First-principles data

Q: What does PW91 give for the iron nitride Fe₄N [No. 221] (ferromagnetically ordered) (remark: doubtful)?
A: The formation energy from the elements is -0.1 eV/atom.
As measured, Fe4N (Pm-3m) has a formation enthalpy of -10.9 kJ/mol (298 K).

Task: estimate the r2SCAN result for A7 Sb (+1.5% axial strain in the [0001] direction).
Answer: average volume per atom 32 Å³/atom
In the lab, unstrained Sb (R-3m) shows a volume of 30.20 Å³/atom (diffraction).

Q: What does CHGNet 0.3.0 (machine-learned potential) give for CoCO₃ [No. 167] (+3% axial strain in the [0001] direction)?
A: The average volume per atom is 10 Å³/atom.
In experiments on unstrained CoCO3 (R-3c), the volume is 9.39 Å³/atom (diffraction).

Q: What does PET-OMat-S (machine-learned potential) give for the silver magnesium nitride AgMgN [No. 194] (remark: without LO-TO splitting)?
A: The highest phonon wavenumber at q = 0 (without LO–TO splitting) is 581 cm⁻¹.

Task: estimate the r2SCAN result for the potassium sodium chloride K₂NaCl₃ [No. 139] (under biaxial strain of -2% in the (001) plane).
Answer: harmonic mean of the directional hole effective masses 1.876 m_0

Task: estimate the PBEsol result for Cr₄ZnSiC₂ [No. 187] (under biaxial strain of +0.8% in the (0001) plane).
Answer: average volume per atom 11 Å³/atom

Q: What does PBEsol give for GaAlNP [No. 25] (under biaxial strain of +0.5% in the (001) plane) (remark: doubtful)?
A: The density of states within about 0.2 eV of the Fermi energy is 0.035 states/eV per atom.

Q: What does PBE give for TiVO3 [R-3]?
A: The highest spin moment of any atom is 1.567 Bohr magnetons.

Q: What does PBE give for a sheet of GeSe (-2% biaxial strain in its plane)?
A: The electron affinity (EA) is 3.4 eV.

Task: estimate the PBEsol result for the calcium aluminum zirconium oxide CaAl₂ZrO₆ [No. 123].
Answer: formation energy from the elements -3.1 eV/atom

Q: What does HSE06@PBE give for the calcium zinc phosphide CaZn₂P₂ [No. 164] (-3% axial strain in the [0001] direction)?
A: The computed band gap is 1.3 eV.

Task: estimate the PBEsol result for LaNbO4 [Cmmm].
Answer: formation energy from the elements -3.0 eV/atom

Task: estimate the LDA (VWN)+SOC result for ZrPt3Se8 [P2/m].
Answer: density of states within about 0.4 eV of the Fermi energy 0.286 states/eV per atom

Task: estimate the PET-OMat-S (machine-learned potential) result for InSb₂Ga₃N₆ [No. 157].
Answer: bulk elastic modulus 102 GPa

Q: What does rSCAN give for a sheet of SnO2 (-1% uniaxial strain in its plane, at right angles to a shortest lattice vector)?
A: The IP is 8.9 eV.

Task: estimate the Stillinger-Weber (force field) result for HgZn2SeTe2 [I-4m2].
Answer: lowest optical phonon frequency at Γ (imaginary shown as negative) 58.96 cm⁻¹

Task: estimate the PET-OMAD-S (machine-learned potential) result for intermetallic MoRu₃ [No. 156] (+1% axial strain in the [0001] direction).
Answer: average volume per atom 14 Å³/atom

Q: What does vdW-DF-C09 give for Sr₂RuO₂S₂ [No. 44]?
A: The density of states within about 0.2 eV of the Fermi energy is 0.444 states/eV per atom.

Task: estimate the SCAN result for the barium iron hafnium oxide BaFe₂HfO₆ [No. 146] (remark: doubtful).
Answer: effective mass of electrons 6.42 m_0

Task: estimate the PBE result for Ca₂Si₂AsP₂Br₃ [No. 8].
Answer: formation energy from the elements -0.7 eV/atom

Q: What does r2SCAN+D3(BJ) give for WMoS₂Se₂ [No. 8] (ε_biax = +1.5% in the (100) plane, all other strains zero)?
A: The average distance from each atom to its closest neighbor is 2.451 Å, the distance from sulfur to the closest atom in its first coordination shell is 2.400 Å and the maximum first-shell S–neighbour separation r_max is 2.427 Å.

Q: What does PBE give for cubic RbCdCl₃ [No. 221]?
A: The bulk elastic modulus is 31 GPa.

Q: What does PBEsol give for a two-dimensional structure of P (uniaxial strain of +1.6% parallel to the shortest primitive vector, no Poisson relaxation)?
A: The computed minimum vertical band gap is 0.774 eV.

Q: What does LDA give for NbP [I41md] (-4.5% biaxial strain in the (100) plane) (remark: without LO-TO splitting)?
A: The highest phonon wavenumber at q = 0 (without LO–TO splitting) is 428 cm⁻¹.
Experiment gives unstrained NbP (non-centrosymmetric body-centred tetragonal (NbAs type), I41md) a highest zone-centre phonon of 389.2 cm⁻¹ (single crystal, 300 K, polarized micro-Raman).

Q: What does LDA give for the zirconium molybdenum oxide ZrMoO₅ [No. 107] (at a pressure of 12 GPa) (remark: doubtful)?
A: The harmonic mean of the directional hole effective masses is 1.631 m_0.

Q: What does PBEsol give for GeSi2N4 [P21/m]?
A: The distance from silicon to the closest atom in its first coordination shell is 1.732 Å and the maximum first-shell Si–neighbour separation r_max is 1.753 Å.

Task: estimate the EAM (force field) result for intermetallic CoPd [No. 187] (-1.5% axial strain in the [0001] direction).
Answer: average volume per atom 13 Å³/atom

Q: What does GFN1-xTB (tight binding) give for gamma-CuCl (under uniaxial strain of +4.5% in the [110] direction, other dimensions fixed) (remark: without LO-TO splitting)?
A: The highest phonon wavenumber at q = 0 (without LO–TO splitting) is 205 cm⁻¹.
Measurements on unstrained CuCl (F-43m) find a highest zone-centre phonon of 173 cm⁻¹ (single crystal, 80 K, Raman).

Q: What does r2SCAN give for the tin carbide SnC [No. 186]?
A: The computed minimum vertical band gap is 1.069 eV.

Task: estimate the MACE-MPA-0 (machine-learned potential) result for Ge7Si [P3m1].
Answer: formation energy from the elements 0.0 eV/atom

Q: What does PBEsol give for NiAs-type MoN [P63/mmc] (-1% biaxial strain in the (0001) plane)?
A: The cell parameter a is 2.801 Å, the lattice parameter c is 5.683 Å, the density ρ is 9.457 g/cm3, the average distance from each atom to its closest neighbor is 2.153 Å, the distance from nitrogen to the closest atom in its first coordination shell is 2.153 Å and the maximum first-shell N–neighbour separation r_max is 2.153 Å.
Experiment gives unstrained MoN (hexagonal) a density of 9.2 g/cm³ (298 K).

Q: What does HSE06 give for the yttrium aluminum oxide YAlO₃ [No. 160]?
A: The computed band gap is 5.6 eV.